Simulation summary

Sr3EuSi8 [No. 155]
functional: r²SCAN
formation energy per atom: -0.4 eV atom⁻¹

ordered Bi2Se0.5Te2.5 [No. 8]
functional: vdW-DF-C09
remark: doubtful: it includes the strain energy of another functional's geometry
formation energy per atom: -0.2 eV atom⁻¹

ordered InP0.5Sb0.5 [No. 123]
functional: WC
formation energy per atom: 0.1 eV atom⁻¹

W2Ti2Si3Ge [Pmm2]
functional: MS2
formation energy per atom: -0.2 eV atom⁻¹

In2Sc4AlN7 [No. 44]
functional: MACE-MPA-0 (machine-learned potential)
formation energy per atom: -1.2 eV atom⁻¹

Nb4C3 [No. 160]
functional: GGA-PBEsol
formation energy per atom: -0.6 eV atom⁻¹

MgCoF4 [No. 65]
functional: GGA-PBEsol
formation energy per atom: -2.6 eV atom⁻¹

Na2MnFeF6 [No. 12]
functional: GGA-PBE
remark: not the ground state
formation energy per atom: -2.4 eV atom⁻¹

beta-Si3N4 [P63/m], started as P63
functional: vdW-DF-C09
formation energy per atom: -1.4 eV atom⁻¹
experiment: formation enthalpy -828 kJ/mol (powder, 298.15 K, fluorine combustion calorimetry)

CaZn5O6 [No. 8]
functional: MACE-MPA-0 (machine-learned potential)
formation energy per atom: -1.8 eV atom⁻¹

CuGaO2 [No. 156]
functional: GGA-PBE
formation energy per atom: -1.0 eV atom⁻¹

NaAgFe2O3 [No. 19]
functional: PBE+U
formation energy per atom: -1.2 eV atom⁻¹

ZnGeO2 [No. 129]
functional: vdW-DF-cx
formation energy per atom: -1.2 eV atom⁻¹

Li2GeTeO6 [No. 146]
functional: GGA-PBE
formation energy per atom: -1.5 eV atom⁻¹

Ru2CoNi [No. 10]
functional: GGA-PBEsol
formation energy per atom: 0.4 eV atom⁻¹

WTaSe4 [No. 187]
functional: PET-OMat-S (machine-learned potential)
remark: doubtful: it includes the strain energy of another functional's geometry
formation energy per atom: -0.7 eV atom⁻¹

Y2Fe17B3 [No. 166]
functional: GGA-PBE
formation energy per atom: -0.1 eV atom⁻¹

Ge2SiN4 [No. 6]
functional: PW91
remark: doubtful: it includes the strain energy of another functional's geometry
formation energy per atom: -0.3 eV atom⁻¹

Au3Sn [No. 225]
functional: LDA
remark: doubtful: it includes the strain energy of another functional's geometry
formation energy per atom: 0.0 eV atom⁻¹

RbSb2 [No. 227]
functional: GGA-PBEsol
remark: doubtful
formation energy per atom: -0.3 eV atom⁻¹

AuSn8Sb [No. 21]
functional: PET-OMAD-S (machine-learned potential)
formation energy per atom: 0.0 eV atom⁻¹

Pb2ZrNbO6 [No. 123]
functional: SevenNet-l3i5 (machine-learned potential)
formation energy per atom: -2.1 eV atom⁻¹

NbTaCSi [No. 123]
functional: GGA-PBE
formation energy per atom: 0.1 eV atom⁻¹

HfZr2GeO8 [Pmm2]
functional: SevenNet-0+D3(BJ) (machine-learned potential)
formation energy per atom: -2.9 eV atom⁻¹

SnGeSeTe [R3m]
functional: rVV10
formation energy per atom: -0.3 eV atom⁻¹

IrPb [P6/mmm]
functional: r²SCAN
formation energy per atom: 0.2 eV atom⁻¹

GeSi2O6 [No. 21]
functional: RPBE
remark: doubtful: it includes the strain energy of another functional's geometry
formation energy per atom: -2.0 eV atom⁻¹

ordered Ga0.5Al0.5P [No. 115]
functional: r²SCAN
remark: doubtful: it includes the strain energy of another functional's geometry
formation energy per atom: -0.6 eV atom⁻¹

BaGeZr2O6 [No. 25]
functional: SevenNet-l3i5 (machine-learned potential)
formation energy per atom: -2.7 eV atom⁻¹

Ir2TlPb2 [No. 164]
functional: optB86b-vdW
remark: doubtful: it includes the strain energy of another functional's geometry
formation energy per atom: 0.3 eV atom⁻¹

BaCuZrO4 [No. 107]
functional: MACE-MPA-0 (machine-learned potential)
formation energy per atom: -2.4 eV atom⁻¹

HfMoN2 [No. 187]
functional: PET-OMAD-S (machine-learned potential)
formation energy per atom: -1.1 eV atom⁻¹